Simulation summary

## ZrNbN [P4/mmm]
r²SCAN results
formation energy: -1.29 eV atom⁻¹

## rhombohedral TlHg₃Cd₃SnAs₃Se₁₂ [R3, no. 146]
r2SCAN+rVV10 results
formation energy: -0.36 eV atom⁻¹

## monoclinic Co₂Ga₂GeO₈ [C2/m, no. 12]
r2SCAN+U results
formation energy: -1.71 eV atom⁻¹

## Ga2Te3 [Cc]
r2SCAN+rVV10 results
formation energy: -0.38 eV atom⁻¹
measured: Ga2Te3 (α, F-43m): formation enthalpy = -239 kJ/mol

## PbZn2Pt2O8 [Pnnm]
r²SCAN results
formation energy: -1.01 eV atom⁻¹

## hexagonal Zr₅In₃B [P6₃/mcm, no. 193]
GGA-PBEsol results
formation energy: -0.47 eV atom⁻¹

## orthorhombic Mg₂SbN [Cmcm, no. 63]
r²SCAN results
formation energy: -0.55 eV atom⁻¹

## rhombohedral Lu₄HfTi₃O₁₄ [R3̄m, no. 166]
r2SCAN+U results
formation energy: -3.68 eV atom⁻¹

## monoclinic FeRhO₃ [C2/m, no. 12]
r2SCAN+U results
formation energy: -1.30 eV atom⁻¹

## tetragonal DyFe₂Co₉ [P4/mbm, no. 127]
r²SCAN results
formation energy: -0.08 eV atom⁻¹

## NiSn2 [Fm-3m]
r²SCAN results
formation energy: -0.13 eV atom⁻¹

## rhombohedral MoSi₁₂As₆ [R3̄, no. 148]
r²SCAN results
formation energy: 0.13 eV atom⁻¹

## rhombohedral In₃Al₂BiSb₄ [R3m, no. 160]
r2SCAN+rVV10 results
formation energy: -0.15 eV atom⁻¹

## trigonal ordered Ga₀.₂₅Al₀.₇₅P [P3m1, no. 156]
r2SCAN+rVV10 results
formation energy: -0.67 eV atom⁻¹

## triclinic K₄MgP₁₄ [P1̄, no. 2]
LAK results
formation energy: -0.46 eV atom⁻¹

## rhombohedral Ba₃Ir₂O₉ [R3̄c, no. 167]
r²SCAN results
formation energy: -1.91 eV atom⁻¹

## Zr5Al3 [I4/mcm]
GGA-PBEsol results
formation energy: -0.37 eV atom⁻¹
measured: formation enthalpy = -384 kJ/mol (Knudsen effusion)

## YPdGeSi [Cmcm]
r2SCAN+rVV10 results
formation energy: -0.81 eV atom⁻¹

## monoclinic GeSiB₅ [Cm, no. 8]
r2SCAN+rVV10 results
formation energy: 0.00 eV atom⁻¹

## MoTc2Si [P4/mmm]
GGA-PBEsol results
formation energy: -0.23 eV atom⁻¹

## Pb2SnGeTe4 [P1]
HSE results
formation energy: -0.30 eV atom⁻¹

## tetragonal NbMo₇AsSe [P4mm, no. 99]
r2SCAN+D4 results
formation energy: -0.14 eV atom⁻¹

## rhombohedral Ga₂PSe [R3m, no. 160]
r2SCAN+rVV10 results
formation energy: -0.57 eV atom⁻¹

## monoclinic Ag₃GeF₇ [Cm, no. 8]
r²SCAN results
formation energy: -1.86 eV atom⁻¹